Simulation summary

MgCdSn2P4 (I-4); DD-RSH-CAM with spin-orbit coupling; calculated E_gap 1.73 eV
rock salt NaCl (#225); r2SCAN+rVV10; V/N 21.4 A^3/atom [lab value: volume 22.43 Å³/atom (diffraction)]
CaPdAlSi2(101) slab (#119); DFT (r2SCAN); surface energy σ 1.20 J m⁻²
TaRu2(012) slab (#62); r2SCAN+rVV10; surface energy σ 3.31 J m⁻²
delafossite CuGaO2 (R-3m); AMSET without the carriers' screening of phonons (r2SCAN's bands fitted to HSE06's, with spin-orbit coupling); relative contribution of polar optical phonons to hole scattering in the pure crystal at 600 K 82 %; AMSET peak σS² along the most favorable axis divided by σS² along the least favorable axis at equal p-type doping and 600 K 4.5; (S²σ)_max for hole doping along the highest-PF axis (AMSET, T = 600 K) 21.7 μW/(cm K²); hole conductivity σ_p from AMSET (10¹⁹ holes/cm³, 600 K) 4 S/cm; AMSET carrier mobility at a p-type doping level of 10¹⁹ cm⁻³ and T = 600 K 3 cm2/V·s
ordered Mg0.75Hg0.25Te (#215); Boltzmann equation in r2SCAN+rVV10; coherence fraction κ_C/(κ_P + κ_C) at 300 K from r2SCAN BTE calculations 3.84 %; κ_L anisotropy (max/min) at 300 K from the r²SCAN phonon BTE 1.00; smallest principal value of the lattice thermal conductivity tensor at 300 K from r²SCAN with van der Waals interactions 2.26 W/m·K; mean relative spectral width of the phonon modes at 300 K from Boltzmann transport theory at the r²SCAN level 1.91 %; orientation-averaged phonon thermal conductivity at 300 K from r²SCAN Boltzmann transport calculations 2.26 W/m·K
ErCd4 (#74); DFT (r2SCAN); E_f -0.23 eV atom⁻¹
AgZn6Ga6 (#71); DFT (r2SCAN); V/N 16.7 A^3/atom
BaAg2Au4 (I4/mmm); DFT (r2SCAN); shear modulus of elasticity 19 GPa; modulus of elasticity in tension 54 GPa
CuZn2InSe4 (I-42m); hybrid DFT (HSE06); V/N 24.0 A^3/atom
AgHgO2 (#14); r2SCAN+rVV10; V/N 14.7 A^3/atom
Ca3Mg2Fe(CO3)6 (#2); r2SCAN+U; E_f -2.30 eV atom⁻¹
Ag2HgSiTe4 (I-4); r2SCAN+rVV10 with independent particles and HSE06's gap, where absorption reaches 1 per μm; threshold energy hν for an absorption coefficient of 1 per micron 1.20 eV
Bi2NiMnO6 (P21/c); r2SCAN+rVV10; bulk elastic modulus 180 GPa
La2SnTe (C2/c); Boltzmann equation in r2SCAN+rVV10; mean relative spectral width of the phonon modes at 300 K from Boltzmann transport theory at the r²SCAN level 0.40 %
Y6Ir5 (#71); r2SCAN+rVV10; net magnetization 0.00 μ_B/atom
KIn5S8 (#8); r2SCAN+rVV10; E_f -0.90 eV atom⁻¹
Ta8Mo (I4/mmm); DFT (r2SCAN); mass per unit volume 16.06 g/cc; ΔE vs. competing phases 17 meV atom⁻¹; cohesive energy per atom 7.74 eV atom⁻¹; N(E_F) 1.11 per eV per atom
CaAl2SnAs4 (I-42m), temperature: 300; Boltzmann equation in PET-MAD, on a structure that the potential relaxed and DFT didn't; mean LTC at 300 K (phonon Boltzmann equation, machine-learned force field) 4.33 W/m·K; phonon thermal conductivity in the direction of highest conductivity at 300 K from Boltzmann transport calculations with an ML potential 4.84 W/m·K; LTC in the most thermally resistive direction at 300 K from the phonon Boltzmann equation with MLIP force constants 3.30 W/m·K; κ_L,max/κ_L,min at 300 K (MLIP, BTE) 1.47; mean lattice contribution to the thermal conductivity at 300 K with all elements monoisotopic (Boltzmann equation, machine-learnt potential) 4.35 W/m·K; average phonon broadening relative to mode frequency at 300 K from the BTE with a machine-learning force field 1.31 %
Y2Ni4AlSi3(112) slab (#115), no spin; DFT (r2SCAN); surface energy σ 1.69 J m⁻²
Ru5Rh4 (#139); r2SCAN+rVV10; net magnetization 0.00 μ_B/atom
Ta5W5Mo2 (P4/mmm); DFT (r2SCAN); net magnetization 0.00 μ_B/atom
PrMgPt (P-62m); Meep, on r2SCAN; wire grid polarizer contrast ratio at 248 nm 22.9 dB; pass-axis transmittance of the wire grid at 248 nm 45 %
CaS (F-43m); DFT (r2SCAN); mass per unit volume 1.93 g/cc; cohesive energy per atom 4.66 eV atom⁻¹ [lab value: CaS (Fm-3m): cohesive energy 925 kJ/mol (heats of formation); CaS (oldhamite, Fm-3m): density 2.58 g/cm³ (specific gravity)]